Computed values

InSc$_2$N$_3$ in P$\bar{3}$m1, No. 164, external pressure of 4.5 GPa by r2SCANh → calculated E$_g$ 2.10 eV
ordered InGa$_{0.5}$Al$_{0.5}$O$_3$ in P$\bar{6}$m2, No. 187, [0001] axis strained uniaxially by +2.4% by optB88-vdW → calculated E$_g$ 1.74 eV
SnPbSSe in R3m, No. 160, biaxial ε$_∥$ = +0.8%, (0001) plane by DFT (PBE) → calculated E$_g$ 0.00 eV
ordered In$_{0.75}$Ga$_{0.25}$N in Pm, No. 6, biaxial ε$_∥$ = +1%, (001) plane by DFT (PBEsol) (remark: doubtful: so small a gap may close between the k-points) → calculated E$_g$ 0.02 eV
SnI4 in P-43m by LDA (VWN) → calculated E$_g$ 0.77 eV; vs experiment: SnI4 (Pa-3): optical gap = 2.6 eV (film, UV-vis absorption)
cubic perovskite caesium magnesium fluoride, [111] axis strained uniaxially by +3% by HSEsol → calculated E$_g$ 8.75 eV
half-Heusler titanium nickel stannide in F$\bar{4}$3m, No. 216 by GW (G₀W₀@PBE) → calculated E$_g$ 0.69 eV
ordered Al$_{0.5}$Ga$_{0.5}$As$_{0.5}$P$_{0.5}$ in Pmm2, No. 25, biaxial ε$_∥$ = +2.4%, (010) plane by r2SCAN+rVV10 → calculated E$_g$ 1.51 eV
HfC in P63mc, -1.5% biaxial strain in the (0001) plane, other dimensions held by PBE0@PBE → calculated E$_g$ 2.06 eV
Cd4S3Se in Pm by GLLB-SC → calculated E$_g$ 2.07 eV
InScO3 in P63/mmc, on the lattice of InGaO3 by DFT (PBEsol) → calculated E$_g$ 2.92 eV
Ga$_3$P$_2$Sb in P3m1, No. 156, lattice parameters set to Ga$_3$As$_2$Sb values by RPBE → calculated E$_g$ 0.00 eV; vs experiment: Ga3P2Sb (alloy, F-43m): band gap = 1.65 eV (film)
GaIn$_2$YO$_6$ in R3, No. 146 by DFT-LDA → calculated E$_g$ 1.89 eV
CSi$_7$ in P$\bar{4}$m2, No. 115 by DFT-LDA → calculated E$_g$ 0.00 eV
nickelous bromide in R$\bar{3}$m, No. 166 by DFT (r2SCAN) → calculated E$_g$ 1.50 eV; vs experiment: band gap = 3.5 eV (single crystal, 100 K, photoconductivity)
PtHfS$_4$ in P2/m, No. 10 by DFT-LDA → calculated E$_g$ 0.54 eV